Calculated properties

LiTi4C3ON [R3m] by DFT-r2SCAN → bulk elastic modulus 183 GPa
MgTiSb2F12 [P3] by r2SCAN+rVV10 → bulk elastic modulus 28 GPa
AlMoB MAB phase [Cmcm] by DFT-r2SCAN → bulk elastic modulus 225 GPa [expt.: bulk modulus = 232.9 GPa (layered orthorhombic AlMoB, ceramic, 300 K, resonant ultrasound spectroscopy)]
PaMnC2 [P4/nmm] by DFT-r2SCAN → bulk elastic modulus 229 GPa
Ge4Te5 [P-3m1] by r2SCAN+rVV10 → bulk elastic modulus 32 GPa
tetragonal MoGeSi [I4mm] by DFT-r2SCAN → bulk elastic modulus 196 GPa
hexagonal Nb₂TaLiNa₂O₆ [P6₃/mmc] by DFT-r2SCAN → bulk elastic modulus 167 GPa
cubic TiO₂ (titanium dioxide) [Fd3̄m] by DFT-r2SCAN → bulk elastic modulus 99 GPa [expt.: TiO2 (rutile, P42/mnm): bulk modulus = 216 GPa (298 K)]